{"formula": "V2Ru2PtAu3", "sg": "Fmmm", "xc": "SevenNet-l3i5 (machine-learned potential)", "K_0 [GPa]": 198}
{"formula": "CdHf₂MgO₆", "sg": "Amm2", "xc": "GGA-PBEsol", "E_form [eV/atom]": -2.7}
{"formula": "spinel magnesium orthogermanate", "case": "+3.6% strain applied along the [001] axis", "xc": "PET-OMAD-S (machine-learned potential)", "energy difference ΔE with respect to the unstrained lattice [meV/atom]": 8.261, "longitudinal stress in uniaxial tension (+) or compression (−) [GPa]": 7.139}
{"formula": "gallium", "sg": "Cmcm", "xc": "r²SCAN", "D(E) averaged from about 0.2 eV below to about 0.2 eV above E_F [states/eV per atom]": 0.320, "average Fermi velocity [10⁵ m/s]": 14.87}
{"formula": "B4 magnesium selenide", "case": "under biaxial strain of -2.4% in the (10-10) plane", "xc": "GGA-PBEsol", "calculated electronic band gap [eV]": 2.5, "expt.": "unstrained MgSe (zinc blende, F-43m): band gap = 4.05 eV (300 K)"}
{"formula": "AlC₂MgV₄", "sg": "P-6m2", "xc": "GGA-PBEsol", "calculated electronic band gap [eV]": 0.0}
{"formula": "Sr6Ir3Zn2Cd", "sg": "Cm", "xc": "GGA-PBEsol", "density ρ [g/cc]": 5.726, "mean nearest-neighbour (NN) spacing [Å]": 2.794, "lattice parameter along the a axis [Å]": 7.641, "unit-cell parameter b [Å]": 13.22, "c-axis lattice parameter [Å]": 8.144, "lattice angle β of the conventional cell [°]": 108.5}
{"formula": "AsGaInP", "sg": "P-4m2", "case": "-0.75% strain applied along the [001] axis", "xc": "r2SCAN+D3(BJ)-ATM", "calculated electronic band gap [eV]": 0.9}
{"formula": "AuGaLiSc", "sg": "F-43m", "xc": "DFT-LDA", "E_form [eV/atom]": -0.7}
{"formula": "Cu₂HfRb₂S₄", "sg": "C222", "case": "-1.5% strain applied along the [001] axis", "xc": "GGA-PBEsol", "energy difference ΔE with respect to the unstrained lattice [meV/atom]": 1.248, "longitudinal stress in uniaxial tension (+) or compression (−) [GPa]": -1.151}
{"formula": "Ti2AlRh", "sg": "P4/mmm", "xc": "HSE", "D(E) averaged from about 0.2 eV below to about 0.2 eV above E_F [states/eV per atom]": 0.750, "average Fermi velocity [10⁵ m/s]": 4.225, "C11 [GPa]": 161.3, "C12 [GPa]": 163.7, "C13 [GPa]": 145.7, "C33 [GPa]": 229.7}
{"formula": "KPb₂RbSb₂", "sg": "P4mm", "xc": "r2SCAN+D3(BJ)", "D(E) averaged from about 0.2 eV below to about 0.2 eV above E_F [states/eV per atom]": 0.283}
{"formula": "GaIn₃S₂Se₂", "sg": "R3m", "xc": "HSE06+D3(BJ)", "average volume per atom [Å^3/atom]": 26}
{"formula": "C₂GeSi", "sg": "P-4m2", "case": "under biaxial strain of +2.4% in the (001) plane", "xc": "GFN1-xTB (tight binding)", "average volume per atom [Å^3/atom]": 12}
{"formula": "SSeW", "sg": "R3m", "case": "under an applied pressure of 6 GPa", "xc": "DFT-LDA", "calculated lowest direct band-gap energy E_dir [eV]": 2.031, "expt.": "SSeW (alloy, P63/mmc): optical gap = 1.77 eV (1 layer, micro-photoluminescence peak)"}
{"formula": "Fe2Zn2OS3", "sg": "C222", "xc": "GGA-PBEsol", "K_0 [GPa]": 68}
{"formula": "full-Heusler AlFe₂Nb", "case": "under biaxial strain of +2% in the (110) plane", "xc": "OFR2", "energy difference ΔE with respect to the unstrained lattice [meV/atom]": 13.23, "average in-plane stress (tensile positive) [GPa]": 8.580}
{"formula": "Zn2HgBiI3", "sg": "Pm", "xc": "r2SCAN+SOC", "remark": "doubtful: the gap is so narrow that the bands may be crossed or inverted", "calculated lowest direct band-gap energy E_dir [eV]": 0.098}
{"formula": "ZnO", "sg": "F-43m", "case": "+4.5% uniaxial strain along [001]", "xc": "PET-OMat-S (machine-learned potential)", "energy difference ΔE with respect to the unstrained lattice [meV/atom]": 5.425, "longitudinal stress in uniaxial tension (+) or compression (−) [GPa]": 3.337}
{"formula": "Cl₆CsFr₂I₃", "sg": "C2/m", "xc": "DD-RSH-CAM", "calculated electronic band gap [eV]": 4.8}
{"formula": "Bi₃Br₄S₄Sb", "sg": "P1", "case": "under biaxial strain of +1.2% in the (100) plane", "xc": "TASK", "calculated electronic band gap [eV]": 2.4}
{"formula": "GaN₄Sc₃", "sg": "I4/mmm", "case": "under an applied pressure of 5 GPa", "xc": "r²SCAN", "calculated electronic band gap [eV]": 0.9}
{"formula": "CaCd₅P₄", "sg": "P-3m1", "xc": "HSE", "calculated lowest direct band-gap energy E_dir [eV]": 0.996}
{"formula": "Zn5CdS2Se4", "sg": "P1", "xc": "DFT-LDA", "hole effective mass m_h* harmonically averaged over directions [m0]": 0.234}